DFT results

Task: estimate the r2SCAN+rVV10 result for In3Ce [Pm-3m, #221].
Answer: formation energy -0.54 eV/atom
When In3Ce (Pm-3m) is measured, the formation enthalpy is -47.88 kcal/mol (AuCu3 type, 298 K, DTA).

Task: estimate the vdW-DF-cx result for epsilon-tellurium tetraiodide.
Answer: volume 40.7 Å³/atom

Task: estimate the vdW-DF-cx result for calcite-type magnesium carbonate.
Answer: bulk modulus 108 GPa
In the lab, it shows a bulk modulus of 112 GPa (magnesite, isothermal).

Task: estimate the SCAN result for Li2In2GeSe6 [Cc].
Answer: volume 26.3 Å³/atom
Measurements on it find a volume of 25.68 Å³/atom (296 K, diffraction).

Task: estimate the AM05 result for VAlTe2O8 [P21/c, #14].
Answer: lattice constant a 8.097 Å, lattice constant b 4.851 Å, lattice constant c 17.604 Å and cell angle β 112.53 degrees
In the lab, VAlTe2O8 (P21/c) shows a = 7.935 Å (298 K, X-ray diffraction, on the paper's own axes).

Q: What does HSE06+D3 give for Ni3Ti-type Pd3Hf?
A: The volume is 15.1 Å³/atom.
In experiments on it, the volume is 15.57 Å³/atom (diffraction).

Task: estimate the revPBE result for inverse spinel magnesium ferrite [Imma, #74].
Answer: volume 10.8 Å³/atom
Measurements on MgFe2O4 (P4122) find a volume of 9.98 Å³/atom (diffraction).

Q: What does r2SCAN give for ZnBa2Si2O7 [C2/c, #15]?
A: The lattice constant a is 8.440 Å, the lattice constant b is 10.740 Å, the lattice constant c is 8.448 Å and the cell angle β is 111.07 degrees.